DFT results

M'-type YTaO4, +2% equibiaxial strain in (100) by DFT (PBEsol) => computed VBM–CBM gap 4.0 eV; vs lab value: YTaO4 (P2/c): optical gap = 5.1 eV (at an unstated temperature, from absorption and luminescence, on a powder)
tetragonal Sb2RhCoO6 [P4mm] by rev-vdW-DF2 => computed VBM–CBM gap 0.0 eV
zinc-blende CdTe [F-43m], uniaxial strain ∥ [001]: -1% by SCAN => computed VBM–CBM gap 1.0 eV; vs lab value: unstrained CdTe (F-43m): band gap = 1.5 eV (bulk)
Ti2SnMoS8 [C2/m], +1.8% shear strain between [010] and [100] by PBE+SOC => computed VBM–CBM gap 0.0 eV
cubic MgZnAl4O8 [F-43m] by HSE06@PBE => computed VBM–CBM gap 6.4 eV
Al3As2Sb [I-4m2] by HSE06@PBE => computed VBM–CBM gap 1.7 eV
tetragonal AlNO4 [I-4] by DFT (PBEsol) => computed VBM–CBM gap 5.8 eV
ScInAl2As4 [P3m1], +0.75% biaxial strain in the (0001) plane by DFT (LDA) => computed VBM–CBM gap 0.6 eV
orthorhombic Mg6SeTe5 [Cmmm], +2.4% equibiaxial strain in (001) by HSE06@PBE => computed VBM–CBM gap 1.1 eV
trigonal Cu2InGaO4 [P-3m1], -1.2% equibiaxial strain in (0001) by RPBE => computed VBM–CBM gap 0.6 eV
hexagonal GaPb [P63/mmc] by DFT (r2SCAN) => computed VBM–CBM gap 0.0 eV
rhombohedral Bi2FeAlO6 [R3], +0.8% equibiaxial strain in (11-20) by DFT (PBE) => computed VBM–CBM gap 1.0 eV
tetragonal PbFCl [P4/nmm], at the lattice parameters of BaFCl by HSE06@PBE => computed VBM–CBM gap 4.2 eV; vs lab value: unstrained PbFCl (P4/nmm): band gap = 5.2 eV (single crystal, reflection spectroscopy)
BeSc2P2S [P-6m2], at 6 GPa by PBE0 => computed VBM–CBM gap 1.5 eV
hexagonal MoSeTe [P-6m2], +2.4% equibiaxial strain in (0001) by GW (G0W0@PBEsol) => computed VBM–CBM gap 0.6 eV
lanarkite (Pb2SO5), +2% biaxial strain parallel to (001), zero out-of-plane strain by HSE06@PBE => computed VBM–CBM gap 4.4 eV